compound & symmetry & system & measured & method & remark & result \\
\hline
Mg₂Pd₃Sn₂ & R3m & neutral Sn vacancy defect (11-fold site), calculated in a cell of 28 atoms & - & LAK & - & density of states within about 0.4 eV of the Fermi level 0.306 states/eV per atom \\
sodium bisulfide & R3m & (11-20) slab, film thickness 6.6 Å & - & r2SCAN+D4 & - & ionization potential 5.6 eV \\
CaTiIr₂Ge & I-4m2 & - & - & HSE06 & - & density of states within about 0.4 eV of the Fermi level 0.485 states/eV per atom \\
copper monoxide & P4₂/mmc & - & - & TM & - & density of states within about 0.4 eV of the Fermi level 0.572 states/eV per atom \\
AlB₃P₂As₂ & P3m1 & neutral As vacancy defect (4-fold site), 32-atom cell, μi = μi(pure element) & - & MACE-MPA-0 (machine-learned potential) & doubtful: it relaxed to a cell whose proportions differ from the given one's by over 8% & formation energy -0.5 eV \\
BaPdAg₂In₄ & R-3m & (10-10) slab, film thickness 6.7 Å & - & r2SCAN+SOC & - & work function 3.7 eV \\
ScHfZr₂N₄ & P2/m & neutral C at an interstitial site, 32-atom cell, μi = μi(pure element) & - & BEEF-vdW & doubtful: it includes the strain energy of another functional's geometry & formation energy 4.5 eV \\
Rh₂Ge & Pnma & - & - & r²SCAN & - & formation energy -0.5 eV per atom \\
Ga₄AlAs₃Sb₂ & R3m & - & - & PET-OMat-S (machine-learned potential) & - & volume 26 Å³ per atom \\
Ti3Sn & I4/mmm & (100) surface, 4.0 Å film & - & PET-OMAD-S (machine-learned potential) & - & surface energy 1.6 J/m² \\
SrRu₂GeP & I4mm & - & - & PET-MAD-S 1.6 (machine-learned potential) & - & elastic constant C44 51.65 GPa; Poisson's ratio (Hill average) 0.199 \\
BaAl₂Te₄ & P4/nbm & (100) slab, film thickness 8.4 Å & - & r2SCAN+D3(BJ) & - & calculated smallest direct gap 2.520 eV \\
La2Y3LuO9 & P3m1 & neutral H interstitial, 45-atom cell, from the pure elements & - & PBEsol & - & formation energy 2.0 eV \\
BaAuSb & P6₃/mmc & neutral Au-on-Sb antisite defect, 24-atom cell, μi = μi(pure element) & - & LAK & doubtful: it includes the strain energy of another functional's geometry & formation energy 0.7 eV \\
Y₃Rh₂Sn & P4/mmm & - & - & PET-OMAD-S (machine-learned potential) & - & lowest optical phonon at the zone centre (negative if imaginary) 58.78 cm⁻¹ \\
SrPtAuAl₅ & Imm2 & (100) slab, film thickness 4.1 Å & - & PET-OMAD-S (machine-learned potential) & - & surface energy 1.1 J/m² \\
Pb4SnSSe4 & C2/m & - & - & revTPSS & - & calculated smallest direct gap 0.165 eV \\
In₅Al₃As₈ & Pm & neutral As vacancy defect (site 8 of 8), calculated in a cell of 32 atoms & - & PBEsol & doubtful & net spin moment of the cell 0.412 μB; largest spin moment on one atom 0.036 μB \\
Sc₃Se₂S₂ & C2/m & - & - & WC & doubtful: it includes the strain energy of another functional's geometry & formation energy -2.0 eV per atom \\
Pb₄SSe₃ & P4/mmm & - & - & r2SCANh & - & calculated band gap 1.0 eV \\
ScNi₂Ge₂ & I4/mmm & (100) slab, film thickness 7.7 Å & - & vdW-DF-C09 & - & work function 4.2 eV \\
AuAg₄Al & Cmmm & (010) slab, film thickness 12.5 Å & - & r²SCAN & - & mean distance to the nearest neighbour 2.813 Å; distance between the film's outermost nuclei 10.47 Å; shortest distance between two atoms 2.803 Å \\
Rb₂Pt₄SeS₅ & Cm & - & - & HSE06 & - & mean distance from Se to its 3 nearest neighbours 2.459 Å; mean distance from S to its 3 nearest neighbours 2.351 Å \\
dimagnesium germanide & P-62m & (10-10) slab, film thickness 12.3 Å & bulk Mg2Ge (Fm-3m): band gap = 0.54 eV (polycrystal) & PBEsol & - & calculated band gap 0.0 eV \\
IrNiSe₄ & C2/m & - & - & r2SCAN+D3(BJ) & - & volume 19 Å³ per atom \\
WIr2Al8 & Immm & (001) surface, 16.5 Å film & - & HSE06 & - & work function 4.9 eV \\
B₅N₃As₂ & Cm & Sb replacing As (site 1 of 2), 1 of 6 replaced & - & HSE06 & - & calculated widest gap near the Fermi level 0.430 eV; calculated gap between filled and empty levels 0.430 eV \\
CaCo₄In₆ & I-42m & (001) slab, film thickness 9.5 Å & - & PBEsol & - & density of states within about 0.2 eV of the Fermi level 1.082 states/eV per atom; largest spin moment on one atom 0.954 μB \\
TiSnPtS₆ & R3 & 2D sheet, layer count 4 & - & HSE06+D3 & - & cleavage energy 0.3 J/m² \\
KLiMnCl₆ & P312 & (11-20) slab, film thickness 6.2 Å & - & r2SCAN+rVV10 & - & net magnetic moment 0.3 μB per atom \\
Pt₃CuAl₆ & P3m1 & - & - & PBEsol & - & density of states within about 0.2 eV of the Fermi level 0.192 states/eV per atom; shear modulus (Hill average) 80.35 GPa; Young's modulus (Hill average) 204.4 GPa; elastic constant C11 245.7 GPa; elastic constant C12 99.44 GPa; elastic constant C13 88.74 GPa \\
YBiO₃ & R-3 & (10-11) slab, film thickness 9.8 Å & - & HSE06 & - & ionization potential 6.3 eV \\